Calculated properties

Task: estimate the r2SCAN+SOC result for Lu₂S in No. 186.
Answer: mean density of states in a window of roughly ±0.2 eV centred on E_F 0.796 states/eV per atom

Task: estimate the PBEsol+D3(BJ) result for H₂GaCl₅ in No. 1.
Answer: ΔE_f -0.9 eV/atom

Task: estimate the DFT-HSE06 result for WAl in No. 194 (on the lattice of TaAl).
Answer: mean density of states in a window of roughly ±0.2 eV centred on E_F 0.458 states/eV per atom and average electron speed at the Fermi level 7.412 10⁵ m/s

Task: estimate the DFT-r2SCAN result for ordered Hf₀.₅Zr₁.₅GeN in No. 156 (on the lattice of HfZr3Sn2N2).
Answer: mean distance to the closest neighbouring atom 2.476 Å and mean distance between the germanium site and the 12 closest atoms 3.153 Å

Q: What does DFT-r2SCAN give for Ba₃HfZrTiO₉ in No. 156 (remark: doubtful: two programs disagree under PBEsol)?
A: The ε_s is 75.

Q: What does MACE-MPA-0 (machine-learned potential) give for Ba₂AgAuO₄ in No. 12?
A: The ΔE_f is -1.5 eV/atom.

Q: What does PBEsol+DMFT give for Rb2PdF2Br2 in Pmm2?
A: The maximum long-time d-shell magnetic moment in the paramagnetic phase is 0.010 μ_B and the maximum instantaneous local moment of a d shell is 0.821 μ_B.

Task: estimate the DFT-PBEsol result for LaCu in R-3m.
Answer: mean density of states in a window of roughly ±0.2 eV centred on E_F 1.094 states/eV per atom, free-carrier plasma energy in the c direction 3.218 eV, ρ_0λ averaged over transport directions 13.33 10⁻¹⁶ Ω m², bulk resistivity × MFP, basal plane 12.71 10⁻¹⁶ Ω m² and ρλ product along [001] 14.76 10⁻¹⁶ Ω m²

Q: What does DFT (LDA) give for GaAl2P3 in Imm2 (at 2 GPa)?
A: The computed direct band gap is 1.722 eV.

Q: What does DFT-HSE06 give for BaY in No. 164?
A: The computed energy gap is 0.0 eV.

Task: estimate the DFT (LDA) result for AlB₂N₃ in No. 36 (at 8 GPa).
Answer: computed direct band gap 4.571 eV

As measured, TiO2 (P42/mnm) has a volume of 10.38 Å³/atom (diffraction).
Task: estimate the DFT (LDA) result for TiO2 in Fd-3m.
Answer: atomic volume 24 Å3/atom

Q: What does DFT-r2SCAN give for Rh₂PdAl in No. 139 (on the lattice of Rh2PdSn)?
A: The mean density of states in a window of roughly ±0.2 eV centred on E_F is 1.355 states/eV per atom, the average electron speed at the Fermi level is 2.102 10⁵ m/s, the Drude plasma energy ħω_p averaged over directions is 3.654 eV, the free-carrier plasma energy in the ab plane is 3.665 eV, the free-carrier plasma energy in the c direction is 3.634 eV and the ρ_0λ averaged over transport directions is 10.33 10⁻¹⁶ Ω m².

Task: estimate the PBEsol+D3(BJ) result for ordered SrBr₁.₇₅Cl₀.₂₅ in No. 215 (remark: doubtful: it includes the strain energy of another functional's geometry).
Answer: ΔE_f -2.5 eV/atom

Q: What does r2SCAN+D3(BJ)-ATM give for CaAlGa₃O₇ in No. 1?
A: The effective mass of electrons is 0.39 m_0.

Task: estimate the DFT-HSE06 result for ordered Cd₀.₅Zn₀.₅S in No. 156 (+2% biaxial strain in the (0001) plane).
Answer: computed energy gap 2.3 eV

Q: What does DD-r2SCANH give for ordered K₃AuI₀.₅Br₁.₅ in No. 5?
A: The computed energy gap is 5.2 eV.

Q: What does PET-OMAD-S (machine-learned potential) give for Cd₂Zn₅S₄Se₃ in No. 160?
A: The bulk modulus is 64 GPa.

Task: estimate the SevenNet-0 (machine-learned potential) result for MgSc₂CSb in No. 123 (remark: without LO-TO splitting).
Answer: top zone-centre optical mode 421 cm-1

Q: What does DFT-r2SCAN give for SnSi3O8 in P2/m?
A: The G_VRH is 174.6 GPa, the Young's modulus (Voigt–Reuss–Hill average) is 434.5 GPa, the Poisson's ratio from the Hill-averaged bulk and shear moduli is 0.244, the polycrystalline longitudinal sound velocity is 9.957 km/s and the polycrystalline transverse sound velocity is 5.795 km/s.

Q: What does SevenNet-l3i5+D3(BJ) (machine-learned potential) give for BaTiF6 in Cmme (remark: without LO-TO splitting)?
A: The top zone-centre optical mode is 569 cm-1.

Task: estimate the DFT (LDA) result for Sc2VMoGa2 in P-4m2.
Answer: mean density of states in a window of roughly ±0.2 eV centred on E_F 1.058 states/eV per atom

Q: What does DFT-PBEsol give for AlIn₃N₂PAs in No. 1 (remark: doubtful: the gap is so narrow that the bands may be crossed or inverted)?
A: The computed energy gap is 0.1 eV.

Q: What does r2SCAN+rVV10 give for LaPdTe in No. 187?
A: The ΔE_f is -1.3 eV/atom.